Simulation summary

With HSE06, we obtain for X2-Y2SiO5 (C2/c) a theoretical least direct gap of 6.59 eV. In experiments on Y2SiO5 (C2/c), the optical gap is 6.69 eV (8 K).